Calculated properties

| compound | symmetry | method | result | lab value |
|---|---|---|---|---|
| niobium nitride (NbN) | I4_1md | DFT (PBE) | volume per atom 11 Å^3/atom | NbN (Fm-3m): volume 10.52 Å³/atom (diffraction) |
| TaMo5 intermetallic | P2/m | DFT-LDA | average Mo-site bond length (8 nearest neighbors) 2.714 Å | - |